Simulation summary

Co3Ru [No. 166]
functional: r²SCAN
volume: 11.9 Å³/atom

KNO3 [No. 155]
functional: LDA
volume: 15.6 Å³/atom
measured: KNO3 (R3m): volume 15.92 Å³/atom (diffraction)